First-principles data

Calculations on AsHgSb (space group P3m1, trigonal) ((0001)-plane biaxial strain: +2%) with HSE06 yield a volume of 27.8 A^3/atom.
Calculations on PoZn (space group P6_3mc, hexagonal) ((0001)-plane biaxial strain: +2%) with r2SCAN0 yield a volume of 32.2 A^3/atom. When unstrained PoZn (F-43m) is measured, the volume is 31.39 Å³/atom (diffraction).
With MACE-MPA-0 (machine-learned potential), we obtain for NiRhV2 (space group Cmcm, orthorhombic) (uniaxial strain ∥ [100]: +3%) a volume of 13.1 A^3/atom.
Calculations on O3PbZr (space group R-3, rhombohedral) with r²SCAN (remark: doubtful: two programs disagree under PBEsol) yield a volume of 17.2 A^3/atom. When O3PbZr (Pbam) is measured, the volume is 14.25 Å³/atom (300 K, diffraction).
With r²SCAN, we obtain for Sn2Ge2SSe3 (space group I4/mmm) (at 2 GPa) a volume of 23.4 A^3/atom.
Calculations on O4Sn3 (space group P2_1/c, monoclinic) ((100)-plane biaxial strain: +1.5%) with rev-vdW-DF2 yield a volume of 17.1 A^3/atom.
Calculations on Fe5Hg (space group Cmmm, orthorhombic) with HSE06 yield a volume of 14.0 A^3/atom.
Calculations on Au4Ca2GaZn3 (space group P-4m2, tetragonal) with MACE-MPA-0 (machine-learned potential) yield a volume of 20.8 A^3/atom.
With r2SCAN+SOC, we obtain for TaAl2 (space group P6422) a volume of 16.6 A^3/atom.
Calculations on C4Hf2ScTa (space group P2/m, monoclinic) with BEEF-vdW yield a volume of 12.1 A^3/atom.
With optPBE-vdW, we obtain for Cu4Rh (space group I4/m, tetragonal) a volume of 12.7 A^3/atom.
With WC, we obtain for MgS2Sn (space group I-42d, tetragonal) a volume of 27.8 A^3/atom.
With PET-OMat-S (machine-learned potential), we obtain for Au4Cu2Li3 (space group C2/m, monoclinic) a volume of 15.1 A^3/atom.
Calculations on BiI6InNa2 (space group R3, rhombohedral) ((0001)-plane biaxial strain: +1%) with CHGNet 0.3.0 (machine-learned potential) yield a volume of 43.9 A^3/atom.
Calculations on La4Pt2Pd2As3P (space group C2) with SevenNet-l3i5 (machine-learned potential) yield a volume of 22.4 A^3/atom.
Calculations on HfZr2PdNi3Sb4 (space group Pm) with r²SCAN yield a volume of 19.3 A^3/atom.